Simulation summary

DFT (r2SCAN) predicts that La4B2N5 (#12) has an electron–phonon coupling constant times mean square phonon energy (r2SCAN, including any spin–orbit correction) of 601 meV² and a r2SCAN logarithmically averaged phonon energy ħω_log, with the spin-orbit coupling correction if any of 29.8 meV. DFT (r2SCAN) gives CaGeO3 perovskite (#62) a volume per atom of 10 Å³/atom. Experiment gives it a volume of 10.32 Å³/atom (diffraction). r²SCAN+rVV10 predicts that YTaGe (yttrium tantalum germanide) (#129) has a width of the photon-energy interval showing hyperbolic behaviour of 0.00 eV, a C*_ab of 3, a L* value of 74, an a* value of 2, a color coordinate b* of -1 and a plasma energy (minimum over polarisation directions) of 1.98 eV. DFT (PBEsol) predicts that Y2Te (yttrium telluride) (#139) has a heat of formation of -0.9 eV atom⁻¹.